Ba2LaRuO6 (R-3) by HSE06 (remark: not the ground state) -> calculated largest energy gap near the Fermi level 2.261 eV, calculated energy gap between occupied and unoccupied states 2.261 eV, maximum local spin moment 1.905 μ_B [measured: Ba2LaRuO6 (P-1): ordered moment 1.96 μB (powder, for Ru, neutron diffraction)]